Simulation summary

Within HSE06, the (101) surface plane of lithium oxide (Li2O) (P42/mnm) (t_film = 12.4 Å) is found to have a calculated bandgap energy of 4.09 eV. As measured, bulk Li2O (Fm-3m) has a band gap of 8.0 eV. Within HLE17, a two-dimensional structure of SrThBr6 (Pmma) (2-layer stack) is found to have a calculated bandgap energy of 1.55 eV. A two-dimensional structure of B2S2O9 (C2) (2-layer stack) was studied in HSE06+D3, where its calculated bandgap energy equals 9.41 eV. The (110) surface plane of TiVCrMn (P4mm) (t_film = 8.2 Å) was studied in HSE06, where its calculated bandgap energy equals 0.00 eV. MoPd2 (Cmcm) was studied in HSE06, where its calculated bandgap energy equals 0.00 eV. Within PBEsol, Cu3AuAg2In4Sn2 (Fmm2) is found to have a calculated bandgap energy of 0.00 eV. Within HSE12s, the (001) surface plane of TeSe (P212121) (t_film = 16.8 Å) is found to have a calculated bandgap energy of 0.95 eV. Experiment gives bulk Se0.5Te0.5 (alloy, P3121) an optical gap of 0.75 eV (approximate, nominal composition, optical absorption). Within HSE06, the (100) surface plane of Hf2Ta3Si4 (P21/c) (t_film = 12.8 Å) is found to have a calculated bandgap energy of 0.00 eV.